| Crystal | Symmetry | System | Functional | Mean atomic volume [Å^3/atom] | observed |
|---|---|---|---|---|---|
| V4GaSiN2 | P-6m2 | - | PET-OMat-S (machine-learned potential) | 11.6 | - |
| BaPdInZn2 | I4mm | - | PBEsol | 22.8 | - |
| tetragonal N3YZr2 | I4/mmm, tetragonal | (001)-plane biaxial strain: -1% | AM05 | 12.3 | - |
| SrAg2GaZn | Imm2 | - | HSE06 | 22.6 | - |
| L12 Pt3Ag | Pm-3m | -1% uniaxial strain along [110] | r2SCAN | 15.6 | unstrained Pt3Ag (Pm-3m): volume = 14.83 Å³/atom (diffraction) |
| monoclinic HgIn2Se3Te | Cm, monoclinic | - | r2SCAN | 31.2 | - |
| In4AlAs2P3 | Imm2 | - | SOGGA | 25.1 | - |
| hexagonal AuCMo2 | P63/mmc, hexagonal | - | PBEsol | 13.7 | - |
| tetragonal Ni2ReTi3 | P4/mmm, tetragonal | - | HSE06 | 13.9 | - |
| orthorhombic B3InP2Sb2 | Cmm2, orthorhombic | - | LDA | 17.6 | - |
| monoclinic AuBi3Co | P21/m, monoclinic | - | PBEsol | 23.8 | - |
| orthorhombic Al3AsNP | Imm2, orthorhombic | [010] axis strained uniaxially by +0.5% | PBEsol | 17.1 | - |
| elemental silicon-III | - | (111)-plane biaxial strain: -1% | LAK | 18.4 | unstrained Si (Ia-3): volume = 18.26 Å³/atom (diffraction) |
| hexagonal zirconium(III) nitride (ZrN) | P-62m, hexagonal | - | LDA | 12.7 | ZrN (Fm-3m): volume = 11.99 Å³/atom (diffraction) |
| B2 RuV | - | (111)-plane biaxial strain: -3% | LDA | 12.5 | unstrained RuV (Pm-3m): volume = 13.37 Å³/atom (diffraction) |
| orthorhombic As2CoRh | Pmn21, orthorhombic | - | vdW-DF3-opt2 | 14.7 | - |
| tetragonal ordered Mg0.2Zn0.8O | I-4m2, tetragonal | - | PBEsol | 11.8 | - |
| trigonal CsKNaSb | P-3m1, trigonal | [11-20] axis strained uniaxially by -4.5% | LDA | 36.9 | - |
| trigonal S3SiTl | P-31m, trigonal | (0001)-plane biaxial strain: +1.5% | vdW-DF3-opt1 | 22.8 | - |
| tetragonal AgAsBi2S2 | I-4m2, tetragonal | at a pressure of 1 GPa | r2SCAN | 27.4 | - |
| tetragonal ordered KMgAs0.5Sb0.5 | P4mm, tetragonal | - | PBEsol | 28.9 | - |
| MnSn2 | I4/mcm | - | HSE06 | 22.7 | volume = 20.13 Å³/atom (diffraction) |
| cubic InRh | P213, cubic | - | PET-OMat-S (machine-learned potential) | 17.5 | InRh (Pm-3m): volume = 16.32 Å³/atom (diffraction) |
| hexagonal Ag3Ga2Sr | P6/mmm, hexagonal | - | SCAN+rVV10 | 20.2 | - |